DFT results

[LAK] Mn2NiSn in P4/mmm: net magnetization = 2.01 μB/atom; vs observed: Mn2NiSn (alloy, Fm-3m): saturation moment per atom = 0.7 μB (3 K, SQUID M(H) extrapolated from 7 T to zero field)
[r2SCAN+D3(BJ)] C12H18Cd2Cl4N6Te2 in P-1: density = 2.554 g/cm^3, average nearest-neighbor distance = 1.361 Å, length of lattice vector a = 7.710 Å, lattice constant b = 8.813 Å, c = 8.873 Å, mean distance between the Te site and its first-shell neighbors = 2.084 Å
[DFT (PBEsol)] YNiAl3 in Pnma, +0.75% uniaxial strain along [010]: electronic density of states near the Fermi level (within about 0.4 eV) = 0.451 states/eV per atom, energy difference ΔE with respect to the unstrained lattice = 0.471 meV atom⁻¹, axial stress under uniaxial loading (tensile positive) = 1.230 GPa
[DFT (PBEsol)] TaSr5Sb3O15 in P3m1: formation energy from the elements = -2.43 eV atom⁻¹
[vdW-DF-C09] Au2Sr4O in P2_1/m, same cell size and shape as Ba4Au2O: electronic density of states near the Fermi level (within about 0.4 eV) = 0.457 states/eV per atom
[DFT (PBEsol)] HfSrTeO6 in P312: CBM effective mass = 0.52 m0
[DFT (PBEsol)] HgPbSe2 in Pmc2_1: strong-absorption edge at α = 10 × 10⁴ cm⁻¹ = 1.572 eV, optical reflectance for 589 nm light = 38.46 %, real refractive index (589 nm) = 3.702, imaginary refractive index (589 nm) = 1.399, real refractive index (193 nm) = 1.458, imaginary refractive index (193 nm) = 1.739
[r2SCAN+D3(BJ)] SnTiHfS6 in R-3, R-3 atomic arrangement with 100% mixed pairs: calculated energy gap = 0.61 eV